Simulation summary

1. Zn₂GePbAs₄ [Fmm2, no. 42]: hybrid DFT (HSE06) computed band gap 0.0 eV
2. potassium cadmium oxide (K₂CdO₂) [Pbcn, no. 60], (0 1 0) surface plane, 6.1 Å thin film: DFT (PBEsol) (remark: doubtful: the cells may differ in a second way, such as a distortion that only some of them made, so their differences needn't come from the stated change) computed band gap 0.7 eV
3. hafnium zirconium sulfide (HfZr₂S₆) [P-3m1, no. 164]: hybrid DFT (HSE06) (remark: doubtful: the cells may differ in a second way, such as a distortion that only some of them made, so their differences needn't come from the stated change) computed band gap 0.6 eV
4. barium gold arsenide (BaAu₄As₂) [C2/m, no. 12], (1 0 0) surface plane, 4.0 Å thin film: hybrid DFT (HSE06) computed band gap 0.0 eV
5. Y₃PS₂(11-20) surface [P-3m1, no. 164], 7.8 Å thin film: MS-PBEl computed band gap 0.0 eV
6. Sc-Co-Ga compound Sc₂CoGa, (110) slab, ≈9 Å thick, Ga → Al substitution at the outermost Ga sites: HSEsol computed band gap 0.0 eV
7. BaPd2Ga [R-3m], (11-20) surface, 4.4 Å film: HSEsol+SOC computed band gap 0.0 eV
8. Sr-Ni-Pd-Sn compound Sr₂Ni₃Pd₃Sn [P1, no. 1]: r2SCAN+rVV10 computed band gap 0.0 eV
9. cadmium mercury sulfide (CdHgS₂) [Pmc2₁, no. 26], (0 1 0) surface plane, 21.5 Å thin film: hybrid DFT (HSE06) computed band gap 1.5 eV
10. Al2Se5 [C2/m]: HSE06+D3 computed band gap 2.2 eV
11. barium platinum boride (BaPt₄B₄) [I4/m, no. 87]: HISS computed band gap 0.0 eV
12. HfSiS [P4/nmm, no. 129]: rev-vdW-DF2 computed band gap 0.0 eV [experiment: band gap 0 eV (PbFCl-type tetragonal, metallic, no gap)]